Computed values

As measured, undoped RbScSe2O6 (P63mc) has an optical gap of 4.9 eV (298 K, UV-vis diffuse reflectance). Within hybrid DFT (HSE06), S substituting for O (4-fold site) in RbScSe2O6 (P63mc) (1 in 24) is found to have a computed maximum bandgap in the neighbourhood of the Fermi energy of 4.487 eV and a computed E_gap (HOMO-LUMO) of 4.487 eV.

Within hybrid DFT (HSE06), a neutral vacancy on the Pt sublattice (V(Pt)) in PtSrH4 (Immm) (calculated in a cell of 36 atoms) is found to have a computed maximum bandgap in the neighbourhood of the Fermi energy of 2.751 eV and a computed E_gap (HOMO-LUMO) of 0.000 eV.

Lu on the Y site (Lu(Y)) in YBa2B2O6Cl (P2_1/m) (site fraction 1/4) was studied in DFT (PBEsol), where its computed maximum bandgap in the neighbourhood of the Fermi energy equals 4.260 eV and its computed E_gap (HOMO-LUMO) equals 4.260 eV.

Within DD-PBE0, Na on the Ge site (Na(Ge)) in Ge2N2O (Cm) (site fraction 1/12) (remark: doubtful) is found to have a computed maximum bandgap in the neighbourhood of the Fermi energy of 2.281 eV.